Simulation summary

1. Ge3Si5 (P-4m2): GGA-PBEsol elastic stiffness c33 142.4 GPa, elastic stiffness c44 70.87 GPa, νH 0.218, theoretical Vickers hardness (Hv, empirical model) 8.848 GPa, polycrystalline longitudinal elastic wave velocity vl 6.766 km/s, isotropic aggregate VS 4.062 km/s
2. HfTi2C3 (I4/mmm): GGA-PBEsol elastic stiffness c33 547.4 GPa, elastic stiffness c44 166.2 GPa, polarization-averaged intraband plasma energy 2.905 eV, Drude ħω_p (ab-plane component) 2.764 eV, c-axis Drude plasma frequency 3.169 eV, ρ0λ averaged over transport directions 32.80 10⁻¹⁶ Ω m²
3. AlB2-type TiB2 (P6/mmm): GGA-PBE elastic stiffness c33 451.4 GPa, elastic stiffness c44 257.9 GPa, νH 0.123, polycrystalline longitudinal elastic wave velocity vl 11.52 km/s, isotropic aggregate VS 7.553 km/s, Debye temperature from elastic constants 1204 K [measured: C33 = 440 GPa (hexagonal, single crystal, 298 K), C44 = 262.6 GPa (single crystal, 300 K), Poisson's ratio = 0.11 (298 K), longitudinal speed of sound = 10850 m/s (ceramic, ultrasonic), transverse speed of sound = 7.31 km/s (typical polycrystalline ceramic, density 4.48 g/cm3), Debye temperature = 1024 K]
4. Mo2GeSi3 (P4mm): GGA-PBEsol elastic stiffness c33 472.7 GPa, elastic stiffness c44 193.5 GPa, polarization-averaged intraband plasma energy 2.315 eV, Drude ħω_p (ab-plane component) 2.129 eV, c-axis Drude plasma frequency 2.648 eV, ρ0λ averaged over transport directions 54.24 10⁻¹⁶ Ω m²
5. geikielite (MgTiO3), external pressure of 7.5 GPa: GGA-PBEsol elastic stiffness c33 299.4 GPa, elastic stiffness c44 93.29 GPa, νH 0.298, polycrystalline longitudinal elastic wave velocity vl 9.082 km/s, isotropic aggregate VS 4.868 km/s, Debye temperature from elastic constants 756.3 K [measured: MgTiO3 (R-3) at ambient pressure: Debye temperature = 687 K (from elastic constants, from the density and sound velocities measured by Liebermann); MgTiO3 (ilmenite structure, R-3) at ambient pressure: longitudinal speed of sound = 8.38 km/s (polycrystal), transverse speed of sound = 4.49 km/s (polycrystal)]
6. Pb2MgS3 (P-3m1): LDA elastic stiffness c33 111.1 GPa, elastic stiffness c44 49.63 GPa, νH 0.288, polycrystalline longitudinal elastic wave velocity vl 4.183 km/s, isotropic aggregate VS 2.284 km/s, Debye temperature from elastic constants 269.6 K
7. wurtzite BP (P6_3mc), uniaxial strain ε = +2% along [0001]: GGA-PBEsol elastic stiffness c33 419.1 GPa, elastic stiffness c44 131.2 GPa, strain-induced change in total energy 6.343 meV/atom, stress along the uniaxial loading direction (positive for tension) 8.703 GPa, νH 0.121, polycrystalline longitudinal elastic wave velocity vl 11.22 km/s [measured: unstrained BP (F-43m): Poisson's ratio = 0.19]
8. MgGeP2 (I-42d): GGA-PBEsol elastic stiffness c33 78.54 GPa, elastic stiffness c44 44.75 GPa, νH 0.308, polycrystalline longitudinal elastic wave velocity vl 6.024 km/s, isotropic aggregate VS 3.174 km/s, Debye temperature from elastic constants 377.6 K
9. W2Al3 (I4/mmm): GGA-PBEsol elastic stiffness c33 286.5 GPa, elastic stiffness c44 108.1 GPa, polarization-averaged intraband plasma energy 4.529 eV, Drude ħω_p (ab-plane component) 4.758 eV, c-axis Drude plasma frequency 4.031 eV, ρ0λ averaged over transport directions 12.19 10⁻¹⁶ Ω m²
10. matlockite-type BaFCl: GGA-PBEsol elastic stiffness c33 67.32 GPa, elastic stiffness c44 20.12 GPa, νH 0.313, polycrystalline longitudinal elastic wave velocity vl 4.005 km/s, isotropic aggregate VS 2.088 km/s, Debye temperature from elastic constants 245.4 K [measured: C33 = 65.6 GPa (sound velocities), C44 = 20.4 GPa (sound velocities)]
11. zircon-type LuVO4 (I41/amd), at 6 GPa: GGA-PBEsol elastic stiffness c33 352.2 GPa, elastic stiffness c44 48.41 GPa, νH 0.353, polycrystalline longitudinal elastic wave velocity vl 6.207 km/s, isotropic aggregate VS 2.957 km/s, Debye temperature from elastic constants 429.8 K
12. TaNb2C3 (P-3m1): GGA-PBEsol elastic stiffness c33 561.0 GPa, elastic stiffness c44 260.2 GPa, polarization-averaged intraband plasma energy 7.177 eV, Drude ħω_p (ab-plane component) 7.198 eV, c-axis Drude plasma frequency 7.136 eV, ρ0λ averaged over transport directions 7.817 10⁻¹⁶ Ω m²
13. CaCN2 (R-3m): GGA-PBEsol elastic stiffness c33 211.1 GPa, elastic stiffness c44 6.51 GPa, νH 0.382
14. TiRu3Al2 (P-3m1): GGA-PBEsol elastic stiffness c33 389.8 GPa, elastic stiffness c44 105.8 GPa, polarization-averaged intraband plasma energy 4.529 eV, Drude ħω_p (ab-plane component) 4.681 eV, c-axis Drude plasma frequency 4.208 eV, ρ0λ averaged over transport directions 10.61 10⁻¹⁶ Ω m²
15. CaBGeH (P3m1): GGA-PBEsol elastic stiffness c33 112.3 GPa, elastic stiffness c44 62.51 GPa, νH 0.170, polycrystalline longitudinal elastic wave velocity vl 6.567 km/s, isotropic aggregate VS 4.142 km/s, Debye temperature from elastic constants 576.6 K
16. ScAgO2 (P6_3/mmc): GGA-PBEsol elastic stiffness c33 355.3 GPa, elastic stiffness c44 12.90 GPa, νH 0.367
17. xenotime-type LuPO4, external pressure of 3 GPa: GGA-PBEsol elastic stiffness c33 398.3 GPa, elastic stiffness c44 84.42 GPa, νH 0.313, polycrystalline longitudinal elastic wave velocity vl 6.412 km/s, isotropic aggregate VS 3.342 km/s, Debye temperature from elastic constants 497.1 K [measured: LuPO4 (I41/amd) at ambient pressure: C33 = 382 GPa (Brillouin scattering), C44 = 84.6 GPa (Brillouin scattering), Poisson's ratio = 0.31 (Hill average of elastic constants measured by Brillouin scattering), longitudinal speed of sound = 6.396 km/s (single crystal, Hill average of earlier measured single-crystal elastic constants), transverse speed of sound = 3.351 km/s (single crystal, Hill average of earlier measured single-crystal elastic constants), Debye temperature = 495.1 K (single crystal, from elastic constants)]
18. RuZr3N4 (I4/mmm): GGA-PBEsol elastic stiffness c33 627.2 GPa, elastic stiffness c44 77.03 GPa, νH 0.318, polycrystalline longitudinal elastic wave velocity vl 7.353 km/s, isotropic aggregate VS 3.799 km/s, Debye temperature from elastic constants 563.9 K
19. Ge2SiC (P-4m2), -1.5% isotropic strain within the (001) plane: GGA-PBEsol elastic stiffness c33 221.1 GPa, elastic stiffness c44 95.44 GPa, strain-induced change in total energy 4.967 meV/atom, mean biaxial stress (tension positive) -3.272 GPa, νH 0.244, polycrystalline longitudinal elastic wave velocity vl 6.752 km/s
20. CoRhAl3 (P3m1): r²SCAN elastic stiffness c33 311.3 GPa, elastic stiffness c44 71.50 GPa, polarization-averaged intraband plasma energy 5.234 eV, Drude ħω_p (ab-plane component) 5.463 eV, c-axis Drude plasma frequency 4.742 eV, ρ0λ averaged over transport directions 8.955 10⁻¹⁶ Ω m²
21. AlB2As3 (I-4m2): PW91 elastic stiffness c33 203.7 GPa, elastic stiffness c44 83.48 GPa, νH 0.204, theoretical Vickers hardness (Hv, empirical model) 11.31 GPa, polycrystalline longitudinal elastic wave velocity vl 6.708 km/s, isotropic aggregate VS 4.092 km/s
22. TlSe-type TlInSe2: GGA-PBEsol elastic stiffness c33 78.82 GPa, elastic stiffness c44 12.92 GPa, νH 0.288, polycrystalline longitudinal elastic wave velocity vl 2.615 km/s, isotropic aggregate VS 1.426 km/s, Debye temperature from elastic constants 157.5 K [measured: C33 = 83.54 GPa (single crystal, ultrasonic pulse-echo overlap), C44 = 11.88 GPa (single crystal, ultrasonic pulse-echo overlap)]
23. InGaN2 (P-4m2), +1.2% uniaxial strain along [001]: GGA-PBEsol elastic stiffness c33 226.2 GPa, elastic stiffness c44 103.8 GPa, strain-induced change in total energy 0.648 meV/atom, νH 0.298, polycrystalline longitudinal elastic wave velocity vl 6.200 km/s, isotropic aggregate VS 3.327 km/s
24. AlBAs2 (R3m): GGA-PBEsol elastic stiffness c33 227.8 GPa, elastic stiffness c44 51.40 GPa, νH 0.229, theoretical Vickers hardness (Hv, empirical model) 9.038 GPa, polycrystalline longitudinal elastic wave velocity vl 6.303 km/s, isotropic aggregate VS 3.736 km/s